## zinc-blende CdS in F-43m
DFT-PBE results
Hill shear modulus: 17.51 GPa
Hill-averaged Young's modulus: 47.40 GPa
energy relative to wurtzite: 1.10 meV/atom
Poisson's ratio from the Hill-averaged bulk and shear moduli: 0.354
longitudinal sound velocity v_l (polycrystalline): 4.096 km/s
experimental value: CdS (P63mc): shear modulus = 15 GPa, Young's modulus = 42 GPa, longitudinal speed of sound = 4.47 km/s; CdS (hexagonal, P63mc): Poisson's ratio = 0.38 (293 K, polycrystal average from single-crystal data)

## α-germanium telluride in #160, biaxially strained by +0.8% in the (0001) plane
DFT-PBEsol results
Hill shear modulus: 30.39 GPa
Hill-averaged Young's modulus: 73.64 GPa
stiffness matrix element C11: 102.3 GPa
stiffness matrix element C12: 16.74 GPa
stiffness matrix element C13: 24.97 GPa
experimental value: unstrained GeTe (R3m): shear modulus = 23.4 GPa (ultrasonic pulse-echo time of flight); unstrained GeTe (rhombohedral, R3m): Young's modulus = 58.5 GPa (ceramic, 300 K, derived from ultrasonic sound velocities)

## Li8SeO3 in #221
DFT-PBEsol results
Hill shear modulus: 35.54 GPa
Hill-averaged Young's modulus: 89.42 GPa
ω_max(Γ) of the simulation cell: 732.4 cm⁻¹
Poisson's ratio from the Hill-averaged bulk and shear moduli: 0.258
longitudinal sound velocity v_l (polycrystalline): 6.664 km/s
polycrystalline shear wave velocity: 3.806 km/s

## hcp rhenium in #194
PET-OMAD-S (machine-learned potential) results
Hill shear modulus: 131.1 GPa
Hill-averaged Young's modulus: 347.5 GPa
stiffness matrix element C11: 509.0 GPa
stiffness matrix element C12: 254.5 GPa
stiffness matrix element C13: 237.8 GPa
stiffness matrix element C33: 502.5 GPa
experimental value: shear modulus = 180.44 GPa (hcp (A3)), Young's modulus = 462 GPa (298 K), C11 = 618.2 GPa (hexagonal, single crystal, 298 K), C12 = 270 GPa (single crystal, 298 K, adiabatic), C13 = 206 GPa (single crystal, 298 K), C33 = 682.82 GPa (hcp, single crystal, 298 K, adiabatic)

## rock-salt strontium sulfide in #225
DFT (LDA) results
Hill shear modulus: 37.05 GPa
Hill-averaged Young's modulus: 91.78 GPa
stiffness matrix element C11: 137.4 GPa
stiffness matrix element C12: 19.03 GPa
stiffness matrix element C44: 26.82 GPa

## TiWMoNi in #216
MACE-MPA-0 (machine-learned potential) results
Hill shear modulus: 62.94 GPa
Hill-averaged Young's modulus: 172.0 GPa
stiffness matrix element C11: 272.7 GPa
stiffness matrix element C12: 185.7 GPa
stiffness matrix element C44: 80.63 GPa
Poisson's ratio from the Hill-averaged bulk and shear moduli: 0.366

## bcc tungsten
DFT-PBEsol results
Hill shear modulus: 154.7 GPa
Hill-averaged Young's modulus: 400.8 GPa
stiffness matrix element C11: 546.4 GPa
stiffness matrix element C12: 216.0 GPa
stiffness matrix element C44: 148.1 GPa
ω_max(Γ) of the simulation cell: 181.4 cm⁻¹
experimental value: shear modulus = 160.6 GPa (bcc), Young's modulus = 407 GPa (bcc, 298 K), C11 = 523 GPa (single crystal, 293 K), C12 = 204.4 GPa (bcc, 298 K), C44 = 152 GPa (single crystal, 298 K)

## scheelite-type BaMoO4 in I41/a
PET-OMAD-S (machine-learned potential) results
Hill shear modulus: 23.93 GPa
Hill-averaged Young's modulus: 63.34 GPa
stiffness matrix element C11: 91.92 GPa
stiffness matrix element C12: 53.74 GPa
stiffness matrix element C13: 42.78 GPa
stiffness matrix element C33: 79.53 GPa

## PdNiSi4 in #123
MACE-MPA-0 (machine-learned potential) results
Hill shear modulus: 22.35 GPa
Hill-averaged Young's modulus: 63.64 GPa
stiffness matrix element C11: 175.4 GPa
stiffness matrix element C12: 113.0 GPa
stiffness matrix element C13: 121.7 GPa
stiffness matrix element C33: 188.3 GPa

## B3 aluminum phosphide, biaxially strained by +1.2% in the (001) plane
DFT-PBEsol results
Hill shear modulus: 45.85 GPa
Hill-averaged Young's modulus: 116.1 GPa
strain energy: 2.246 meV/atom
direction-averaged in-plane stress σ_ip (positive for tension): 1.459 GPa
Poisson's ratio from the Hill-averaged bulk and shear moduli: 0.266

## zinc-blende ZnSe, biaxially strained by -1% in the (001) plane
DFT-PBEsol results
Hill shear modulus: 28.67 GPa
Hill-averaged Young's modulus: 75.46 GPa
strain energy: 1.355 meV/atom
direction-averaged in-plane stress σ_ip (positive for tension): -0.852 GPa
Poisson's ratio from the Hill-averaged bulk and shear moduli: 0.316
experimental value: unstrained ZnSe (F-43m): shear modulus = 28.9 GPa (polycrystal, ultrasonic pulse-echo overlap), Young's modulus = 75.4 GPa (polycrystal, ultrasonic pulse-echo overlap), Poisson's ratio = 0.28 (polycrystal, CVD)

## NaLiN2O6 in #148
DFT-PBEsol results
Hill shear modulus: 19.82 GPa
Hill-averaged Young's modulus: 50.25 GPa
ω_max(Γ) of the simulation cell: 1408 cm⁻¹
energy of mixing ΔE_mix (reference states: NaNO3 and LiNO3, both in space group R-3c): 1.148 meV/atom
Poisson's ratio from the Hill-averaged bulk and shear moduli: 0.268
longitudinal sound velocity v_l (polycrystalline): 5.138 km/s